Simulation summary

When NbCuCoAg [Pmmm] is calculated with PBEsol, the calculated density is 9.679 g/cm3, the average nearest-neighbor distance is 2.521 angstrom, the lattice parameter a is 3.066 angstrom, the b-axis lattice constant is 4.003 angstrom, the c is 4.519 angstrom and the average of the 12 shortest interatomic distances from the Cu site is 2.757 angstrom.
When BeCd₃S₂Se₂ [P3m1] is calculated with PBEsol, the effective mass of electrons is 0.12 m₀.
We ran GFN1-xTB (tight binding) on Cu₃Cl₂Br [Immm] and found that its VRH shear modulus G is 23.77 GPa, its VRH Young's modulus is 64.75 GPa, its isotropic Poisson ratio (VRH) is 0.362, its polycrystalline longitudinal sound velocity is 4.547 km/s and its speed of sound (shear waves, polycrystal) is 2.113 km/s.
When ordered SnSe₀.₅Te₁.₅ [Pm] is calculated with PBEsol, the V/N is 29.9 Å3/atom.
We ran r2SCAN on Mo4Cr2TlO17 [P-3m1] and found that its calculated band gap on the k-point mesh, which may exceed the true gap (0 if below 0.1 eV) is 0.00 eV.
We ran PBEsol on PtNi₃Ge₄ [Pm] and found that its lattice parameter a is 5.394 angstrom, its b-axis lattice constant is 3.509 angstrom, its c is 5.867 angstrom, its calculated density is 9.894 g/cm3, its average nearest-neighbor distance is 2.363 angstrom and its cell angle beta (conventional cell) is 90.16 deg.
When Cs₂SnBr₂I₄ [Imm2] (uniaxial [001] strain of +0.8%) is calculated with PBE, the longest Cs–X distance (X = first-shell neighbor) is 4.238 angstrom and the avg. transverse strain ε_T is -0.223 %.
We ran PBEsol on Ge2HfN4 [Pm] (+4.5% biaxial strain in the (010) plane) and found that its longest N–X distance (X = first-shell neighbor) is 2.159 angstrom and its (010) out-of-plane strain is -2.043 %.
In experiments on AsI3 (R-3), the band gap is 2.31 eV (90 K, indirect, optical absorption). When AsI₃ [R3̄] is calculated with LDA, the calculated electronic band gap is 2.04 eV.
When CdSSe4 [Pmn21] is calculated with PBEsol+D3, the calculated minimum direct band gap is 0.662 eV.
When LiLaF₄ [P6̄m2] is calculated with PBEsol, the V/N is 12.1 Å3/atom.
We ran PBE on ordered CsGeCl₁.₅Br₁.₅ [P4̄m2] (in the Cs₂Sn₂Cl₃Br₃ lattice) and found that its calculated minimum direct band gap is 1.429 eV.
Experimentally, Ti6BSi2 (P-62m) has a = 6.803, c = 3.337 Å (polycrystal, 295 K, X-ray diffraction). We ran PBEsol on Ti₆BSi₂ [P6̄2m] and found that its lattice parameter a is 6.727 angstrom, its c is 3.279 angstrom, its calculated density is 4.577 g/cm3, its average nearest-neighbor distance is 2.479 angstrom, its shortest B–X distance (X in the first shell) is 2.296 angstrom and its longest B–X distance (X = first-shell neighbor) is 2.296 angstrom.
Experiment gives CrSi2 (P6422) a formation enthalpy of -23 kcal/mol, or -0.332 eV/atom (298 K). We ran PBE on CrSi₂ [P6₄22] and found that its enthalpy of formation is -0.36 eV atom⁻¹.
When Cu2GaBSe4 [I-4] is calculated with PBEsol, the enthalpy of formation is -0.28 eV atom⁻¹.
We ran r2SCAN on RuCo₂Si₆ [P3̄m1] and found that its lattice parameter a is 3.772 angstrom, its c is 9.679 angstrom, its calculated density is 5.394 g/cm3 and its average nearest-neighbor distance is 2.286 angstrom.
We ran B3LYP on ordered Sn₀.₅Si₀.₅O₂ [F4̄3m] (external pressure of 5 GPa) and found that its calculated electronic band gap is 5.30 eV.
When Zn₂As₂O₇ [C2/m] is calculated with PBE0@PBE, the calculated minimum direct band gap is 4.699 eV.
When InGa4AlN6 [P3m1] (-2% uniaxial strain along [0001]) is calculated with PET-MAD-S 1.6 (machine-learned potential), the strain energy is 4.887 meV/atom and the uniaxial stress (+ tensile, − compressive) is -6.575 GPa.
Measurements on unstrained NaOH (P21/m) find a volume of 10.98 Å³/atom (diffraction). We ran r2SCAN on monoclinic NaOH (uniaxial [010] strain of -1.5%) and found that its V/N is 10.3 Å3/atom.
We ran PBEsol on InGaPAs [P3m1] (-3% uniaxial strain along [0001]) and found that its lattice parameter a is 4.092 angstrom, its c is 19.55 angstrom, its calculated density is 5.104 g/cm3, its average nearest-neighbor distance is 2.433 angstrom, its shortest In–X distance (X in the first shell) is 2.506 angstrom and its longest In–X distance (X = first-shell neighbor) is 2.596 angstrom.
Measurements on Ga1.5Al0.5O3 (alloy, monoclinic beta, C2/m) find a band gap of 5.15 eV (film, XPS energy loss onset). When ordered Ga₁.₅Al₀.₅O₃ [Cm] (uniaxial [010] strain of -2%) is calculated with HSE06@PBE, the calculated electronic band gap is 4.55 eV.
We ran vdW-DF-cx on Cr3GaO [Pm-3m] (at 10 GPa) and found that its min. optical phonon freq. at Γ (imag. as negative) is 27.21 1/cm.
We ran PET-OMAD-S (machine-learned potential) on Cs2Tl2BrCl5 [I4mm] (-1.2% uniaxial strain along [100]) and found that its V/N is 34.4 Å3/atom.